Calculated properties

formula & space group & case & theory & remark & result & experiment \\
\hline
fct PtFe & - & pressure: 6 GPa & r²SCAN+SOC & - & magnetic moment per atom 1.8 μ_B/atom & PtFe (P4/mmm) at ambient pressure: net moment = 1.7 μB/atom \\
Co8Cr & I4/mmm, No. 139 & - & DFT (PBEsol) & doubtful; without LO-TO splitting & top zone-centre optical mode 274 cm⁻¹ & - \\
WC-type NbN & P-6m2 & -3% uniaxial strain along [11-20] & r2SCAN meta-GGA & - & volume 11 A^3/atom & unstrained NbN (P-6m2): volume = 10.44 Å³/atom (diffraction) \\
CsCl2 & I4/mmm, No. 139 & - & AM05 & - & min. optical phonon freq. at Γ (imag. as negative) 18.70 cm⁻¹; mean electronic dielectric constant ε∞ 2.882; long-wavelength refractive index n∞ averaged over polarisation directions 1.698; extraordinary minus ordinary refractive index 0.576 & - \\